Simulation summary

Cd2SeTe (P3m1), +3% biaxial strain in the (0001) plane, other dimensions held; r2SCAN; lowest optical phonon at the zone centre (negative if imaginary) 34.56 cm⁻¹
InGa2Sb3 (C222); PBEsol; density 5.621 g/cm³; mean distance to the nearest neighbour 2.683 Å; lattice constant a 6.244 Å; lattice constant b 18.72 Å; lattice constant c 6.264 Å; mean distance from the Sb site to its 4 nearest neighbours 2.708 Å
BiTaO4 (Cmmm); PBE; density 8.639 g/cm³; mean distance to the nearest neighbour 2.057 Å; lattice constant a 7.257 Å; lattice constant b 7.396 Å; lattice constant c 3.251 Å; mean distance from the Ta site to its 6 nearest neighbours 2.030 Å; vs observed: BiTaO4 (phase not stated): density 9.149 g/cm³ (from XRD lattice parameters)
wurtzite GaN (P6_3mc); GW (G0W0@PBE); calculated band gap 3.13 eV; vs observed: band gap 3.4 eV (hexagonal)
Zn3SeTe2 (Imm2); HSEsol; calculated smallest direct gap 1.912 eV
La2BiF2Cl (P4mm); r2SCAN (remark: without LO-TO splitting); highest zone-center phonon 277 cm⁻¹
MoSe2, sheet; HSE06; ionization energy 5.73 eV
W2S3Se (P3m1); GFN1-xTB (tight binding); hole mass (harmonic mean over directions) 0.714 m_e
MoPAs (Cmc21), +1.2% uniaxial strain along [100]; PBE; density of states within about 0.2 eV of the Fermi level 0.190 states/eV per atom; energy relative to the unstrained cell 1.584 meV/atom; uniaxial stress, positive in tension 2.662 GPa
LaYAl2O6 (I-42m); r2SCAN; volume 10.5 Å³ per atom
In2CS (P3m1), +2% biaxial strain in the (0001) plane; PBE0; calculated band gap 1.06 eV
Ru2Pd3Si10 (I4/mmm); PET-OMat-S (machine-learned potential) (remark: without LO-TO splitting); highest zone-center phonon 327 cm⁻¹
Sn2Ge5Si (R3m); PBEsol; volume 25.3 Å³ per atom
Ba3ZrTi2O9 (P4/mmm); revPBE; calculated band gap 1.87 eV
MgCd (P3m1); CHGNet 0.3.0 (machine-learned potential); volume 22.4 Å³ per atom; vs observed: MgCd (Pmma): volume 21.31 Å³/atom (diffraction)
t-Se; rev-vdW-DF2; volume 25.2 Å³ per atom; vs observed: volume 27.10 Å³/atom (diffraction)
Nb2ZrMoO8 (Pmm2), +1.5% uniaxial strain along [010]; PBEsol (remark: doubtful: the cells may be in different spin or electronic states, so their differences needn't come from the stated change); magnetic moment 0.15 μB per atom
HfZrO4 (Pc), at 2.5 GPa; HSE03; calculated band gap 5.19 eV
ZnHgS2 (P3m1); Stillinger-Weber (force field); elastic constant C44 22.93 GPa
NbWV2O8 (Cmm2); PBE; calculated band gap 0.00 eV
Mo3Fe3AlGe (Pm); PBEsol; magnetic moment 0.75 μB per atom
ScInN2 (R-3m); PBEsol; bulk modulus 196 GPa
Co2PtNi (Pmmm); PET-OMat-S (machine-learned potential); shear modulus (Hill average) 94.57 GPa; Young's modulus (Hill average) 241.5 GPa; Poisson's ratio (Hill average) 0.277; longitudinal speed of sound in a polycrystal 4.924 km/s; transverse speed of sound in a polycrystal 2.736 km/s; elastic Debye temperature 393.9 K
SiGe3C4 (P-43m); PBE0@PBE; calculated smallest direct gap 3.134 eV
CuGaSSe (Cc), -1.2% biaxial strain in the (100) plane; PET-MAD-S 1.6 (machine-learned potential); volume 19.9 Å³ per atom
HfTi3Si4 (P21/m), P21/m order with 30% unlike pairs; LAK (remark: doubtful: it includes the strain energy of another functional's geometry); formation energy -0.71 eV per atom
Ge2Sb2S5 (Cm); PBEsol; formation energy -0.25 eV per atom
Cu3In (P-3m1), at 2 GPa; WC; density of states within about 0.2 eV of the Fermi level 0.305 states/eV per atom; mean Fermi velocity 8.421 10⁵ m/s
TaAs (P63mc); r2SCAN; volume 20.8 Å³ per atom
Y2ScAlO6 (P4/mmm); revTPSS; calculated smallest direct gap 2.426 eV
quartz (SiO2) (P3_221), at 10 GPa; PBE; lattice constant a 4.671 Å; lattice constant c 5.267 Å; density 3.008 g/cm³; mean distance to the nearest neighbour 1.615 Å; shortest distance from O to its first shell of neighbours 1.615 Å; longest distance from O to its first shell of neighbours 1.624 Å; vs observed: SiO2 (α-quartz (low quartz), P3121) at ambient pressure: density 2.65 g/cm³; SiO2 (α-quartz, P3121) at ambient pressure: a = 4.914, c = 5.406 Å (300 K)
AuCu2AsS4 (P-42m); PBE; density of states within about 0.2 eV of the Fermi level 0.472 states/eV per atom